Calculated properties

Task: estimate the BEEF-vdW result for TaZr2S5Se (P3m1).
Answer: atomic volume 23.7 A^3/atom

Q: What does PBEsol give for rhombohedral SrIn2P2 (No. 166)?
A: The atomic volume is 25.7 A^3/atom.
Experimentally, SrIn2P2 (P63/mmc) has a volume of 25.86 Å³/atom (90 K, diffraction).

Q: What does LDA give for hexagonal Zr4InC2S (No. 187)?
A: The atomic volume is 16.2 A^3/atom.

Q: What does HSE06 give for tetragonal Ca3Pt2Au (No. 123)?
A: The atomic volume is 22.2 A^3/atom.